First-principles data

NdCl3·6H2O (space group P2/c) by r2SCAN+rVV10 => V/N 11.2 Å³/atom; vs experiment: volume = 11.48 Å³/atom (100 K, diffraction)